r²SCANh run on tetragonal Pb₃O₄ [P4₂/mbc] (remark: without LO-TO splitting) finished: top zone-centre optical mode = 575 cm⁻¹ [experiment: highest zone-centre phonon 548 cm⁻¹ (minium, powder, 295 K, micro-Raman)]
HSEsol run on defect chalcopyrite CdAl2Te4 [I-4] (remark: without LO-TO splitting) finished: top zone-centre optical mode = 336 cm⁻¹
r²SCANh run on triclinic ordered K₀.₆₂₅Li₀.₃₇₅TiO₅As [P1] (remark: without LO-TO splitting) finished: top zone-centre optical mode = 970 cm⁻¹
r²SCANh run on 2H-AlCuO₂ [P6₃/mmc] (remark: without LO-TO splitting) finished: top zone-centre optical mode = 879 cm⁻¹ [experiment: AlCuO2 (rhombohedral delafossite, R-3m): highest zone-centre phonon 767.2 cm⁻¹ (Raman spectroscopy)]
HSE06 run on hexagonal GaScO₃ [P6₃cm] (remark: without LO-TO splitting) finished: top zone-centre optical mode = 724 cm⁻¹
r²SCAN+U run on monoclinic FeAsO₄ [P2₁/c] (remark: without LO-TO splitting) finished: top zone-centre optical mode = 956 cm⁻¹
HSE06 run on CuBS2 [I-42d] (remark: without LO-TO splitting) finished: top zone-centre optical mode = 690 cm⁻¹
HSEsol run on tetragonal ordered Cd₀.₂Zn₀.₈Se [I-4] (remark: without LO-TO splitting) finished: top zone-centre optical mode = 225 cm⁻¹
r²SCAN run on RbNaO [P4/nmm] (remark: without LO-TO splitting) finished: top zone-centre optical mode = 303 cm⁻¹
r²SCAN run on triclinic Y₁₃Gd₃O₂₄ [P1] (remark: without LO-TO splitting) finished: top zone-centre optical mode = 587 cm⁻¹
r²SCAN run on half-Heusler SnCoNb (remark: without LO-TO splitting) finished: top zone-centre optical mode = 254 cm⁻¹
r²SCAN run on orthorhombic Al₃BN₄ [Pmn2₁] (remark: without LO-TO splitting) finished: top zone-centre optical mode = 902 cm⁻¹
r²SCAN run on chalcopyrite GaCuS₂ (remark: without LO-TO splitting) finished: top zone-centre optical mode = 361 cm⁻¹ [experiment: highest zone-centre phonon 372 cm⁻¹ (chalcopyrite, Raman spectroscopy)]
r²SCAN+U run on β-MoFeO₄ (remark: without LO-TO splitting) finished: top zone-centre optical mode = 953 cm⁻¹ [experiment: MoFeO4 (C2/m): highest zone-centre phonon 926 cm⁻¹ (nanostructure, Raman)]
r²SCANh run on orthorhombic GaTlO₂ [Ima2] (remark: without LO-TO splitting) finished: top zone-centre optical mode = 788 cm⁻¹
HSEsol run on tetragonal SnAl₂MgAs₄ [I-42m] (remark: without LO-TO splitting) finished: top zone-centre optical mode = 361 cm⁻¹
PBE0 run on Ruddlesden–Popper Ti₂Sr₃O₇ (remark: without LO-TO splitting) finished: top zone-centre optical mode = 700 cm⁻¹
r²SCANh run on ZnBeO2 [Pna21] (remark: without LO-TO splitting) finished: top zone-centre optical mode = 827 cm⁻¹
HSE06 run on orthorhombic In₅P₃S₃ [Pmm2] (remark: without LO-TO splitting) finished: top zone-centre optical mode = 377 cm⁻¹
r²SCAN run on zinc-blende BeTe (remark: without LO-TO splitting) finished: top zone-centre optical mode = 455 cm⁻¹ [experiment: BeTe (F-43m): highest zone-centre phonon 461 cm⁻¹ (film, Raman scattering)]
r²SCAN run on triclinic Mo₂Ba₅N₇ [P-1] (remark: without LO-TO splitting) finished: top zone-centre optical mode = 842 cm⁻¹
r²SCAN+U run on orthorhombic ordered W₀.₅Mo₀.₅O₂ [Cmmm] (remark: without LO-TO splitting) finished: top zone-centre optical mode = 772 cm⁻¹
r²SCAN+U run on monoclinic Cr₃RbO₈ [C2/m] (remark: without LO-TO splitting) finished: top zone-centre optical mode = 1031 cm⁻¹
r²SCAN0 run on tetragonal Ba₃SiO₅ [I4/mcm] (remark: without LO-TO splitting) finished: top zone-centre optical mode = 929 cm⁻¹